Computed values

According to MACE-MPA-0+D3(BJ) (machine-learned potential), InSbSe3 (R3m) has a stiffness matrix element C44 of 11.79 GPa and a Poisson's ratio νH in the Hill approximation of 0.337. According to PET-MAD-S 1.6 (machine-learned potential), trigonal Al3PAsSb (P3m1) has a stiffness matrix element C44 of 33.41 GPa, a Poisson's ratio νH in the Hill approximation of 0.265, a hardness (Vickers, empirical estimate) of 5.416 GPa, a longitudinal wave speed cL in a polycrystal of 5.635 km/s, a transverse sound velocity vt of the polycrystalline aggregate of 3.186 km/s and an elastic-constant Debye temperature TD of 364.9 K. At the MACE-MPA-0 (machine-learned potential) level, wurtzite GaP (P63mc) shows a stiffness matrix element C44 of 35.95 GPa. According to PET-OMat-S (machine-learned potential), KLiMnS2 (I-4m2) (remark: not the ground state) has a stiffness matrix element C44 of 2.89 GPa, a Poisson's ratio νH in the Hill approximation of 0.330, a longitudinal wave speed cL in a polycrystal of 4.097 km/s, a transverse sound velocity vt of the polycrystalline aggregate of 2.062 km/s and an elastic-constant Debye temperature TD of 245.6 K. According to SevenNet-l3i5 (machine-learned potential), Zn2HfSnO6 (R3) has a stiffness matrix element C44 of 65.82 GPa, a Poisson's ratio νH in the Hill approximation of 0.312, a longitudinal wave speed cL in a polycrystal of 5.895 km/s, a transverse sound velocity vt of the polycrystalline aggregate of 3.080 km/s and an elastic-constant Debye temperature TD of 450.3 K. At the PET-OMat-S (machine-learned potential) level, tetragonal tantalum nickel silicide TaNiSi2 (I4/mmm) shows a stiffness matrix element C44 of 33.13 GPa and a Poisson's ratio νH in the Hill approximation of 0.389. At the SevenNet-0 (machine-learned potential) level, hexagonal indium gallium selenide InGaSe3 (P63/mmc) shows a stiffness matrix element C44 of 20.68 GPa. According to PET-MAD-S 1.6 (machine-learned potential), tetragonal Zr-Ti-Pd-Sn compound ZrTiPd2Sn2 (P-4m2) has a stiffness matrix element C44 of 60.61 GPa, a Poisson's ratio νH in the Hill approximation of 0.300, a longitudinal wave speed cL in a polycrystal of 4.916 km/s, a transverse sound velocity vt of the polycrystalline aggregate of 2.626 km/s and an elastic-constant Debye temperature TD of 318.9 K. At the PBE level, Ta (Im-3m) shows a stiffness matrix element C44 of 80.54 GPa. Experimentally, it has a C44 of 83 GPa (single crystal). According to MACE-MPA-0 (machine-learned potential), rhombohedral tantalum titanium silicide TaTiSi2 (R-3m) has a stiffness matrix element C44 of 127.2 GPa, a Poisson's ratio νH in the Hill approximation of 0.248, a longitudinal wave speed cL in a polycrystal of 5.580 km/s, a transverse sound velocity vt of the polycrystalline aggregate of 3.230 km/s and an elastic-constant Debye temperature TD of 420.8 K. According to MACE-MPA-0 (machine-learned potential), trigonal Nb3CP2 (P-3m1) has a stiffness matrix element C44 of 67.00 GPa, a Poisson's ratio νH in the Hill approximation of 0.319, a longitudinal wave speed cL in a polycrystal of 6.429 km/s, a transverse sound velocity vt of the polycrystalline aggregate of 3.315 km/s and an elastic-constant Debye temperature TD of 453.6 K. At the SevenNet-l3i5 (machine-learned potential) level, rhombohedral ordered In0.2Al0.8P (R3m) shows a stiffness matrix element C44 of 32.41 GPa, a Poisson's ratio νH in the Hill approximation of 0.280, a hardness (Vickers, empirical estimate) of 5.781 GPa, a longitudinal wave speed cL in a polycrystal of 6.601 km/s, a transverse sound velocity vt of the polycrystalline aggregate of 3.647 km/s and an elastic-constant Debye temperature TD of 433.2 K. At the MACE-MPA-0 (machine-learned potential) level, Fe6PtAu (P4/mmm) shows a stiffness matrix element C44 of 89.69 GPa. According to PET-OMat-S (machine-learned potential), LiLu2ZnIn2 (P-6m2) has a stiffness matrix element C44 of 27.77 GPa, a Poisson's ratio νH in the Hill approximation of 0.272, a longitudinal wave speed cL in a polycrystal of 3.382 km/s, a transverse sound velocity vt of the polycrystalline aggregate of 1.892 km/s and an elastic-constant Debye temperature TD of 223.3 K. According to MACE-MPA-0 (machine-learned potential), tetragonal ordered InP0.6As0.4 (I-4m2) has a stiffness matrix element C44 of 35.02 GPa, a Poisson's ratio νH in the Hill approximation of 0.321, a hardness (Vickers, empirical estimate) of 3.842 GPa, a longitudinal wave speed cL in a polycrystal of 4.450 km/s, a transverse sound velocity vt of the polycrystalline aggregate of 2.283 km/s and an elastic-constant Debye temperature TD of 251.4 K. According to SevenNet-0 (machine-learned potential), Sr2ZrRuO6 (P4/mmm) has a stiffness matrix element C44 of 53.99 GPa, a Poisson's ratio νH in the Hill approximation of 0.310, a longitudinal wave speed cL in a polycrystal of 6.588 km/s, a transverse sound velocity vt of the polycrystalline aggregate of 3.458 km/s and an elastic-constant Debye temperature TD of 480.8 K. According to SevenNet-l3i5 (machine-learned potential), trigonal cerium tin oxide Ce2SnO6 (P-3m1) has a stiffness matrix element C44 of 95.70 GPa, a Poisson's ratio νH in the Hill approximation of 0.353, a longitudinal wave speed cL in a polycrystal of 6.059 km/s, a transverse sound velocity vt of the polycrystalline aggregate of 2.889 km/s and an elastic-constant Debye temperature TD of 412.2 K. At the LDA level, B2 ZnY shows a stiffness matrix element C44 of 46.62 GPa, a Poisson's ratio νH in the Hill approximation of 0.288, a longitudinal wave speed cL in a polycrystal of 4.406 km/s, a transverse sound velocity vt of the polycrystalline aggregate of 2.404 km/s and an elastic-constant Debye temperature TD of 289.5 K. In experiments on it, the C44 is 47.3 GPa (single crystal, single-crystal measurement) and the Debye temperature is 306.8 K (single crystal, from elastic constants, single-crystal elastic constants). According to SevenNet-0 (machine-learned potential), hexagonal Li-Ga compound LiGa2 (P6/mmm) has a stiffness matrix element C44 of 7.40 GPa, a Poisson's ratio νH in the Hill approximation of 0.392, a longitudinal wave speed cL in a polycrystal of 3.345 km/s, a transverse sound velocity vt of the polycrystalline aggregate of 1.408 km/s and an elastic-constant Debye temperature TD of 184.7 K. According to PBEsol, trigonal Ga2NP (P3m1) (on the lattice of Al2NP) has a stiffness matrix element C44 of 50.56 GPa. At the PET-OMat-S (machine-learned potential) level, rhombohedral Ru-Co compound Ru4Co (R-3m) shows a stiffness matrix element C44 of 130.9 GPa. According to GFN1-xTB (tight binding), hexagonal-diamond Ge has a stiffness matrix element C44 of 27.37 GPa. At the Stillinger-Weber (force field) level, trigonal ordered HgS0.625Se0.375 (P3m1) shows a stiffness matrix element C44 of 19.80 GPa. At the MACE-MPA-0+D3(BJ) (machine-learned potential) level, hexagonal potassium molybdenum chloride K3Mo2Cl9 (P63/mmc) shows a stiffness matrix element C44 of 5.96 GPa.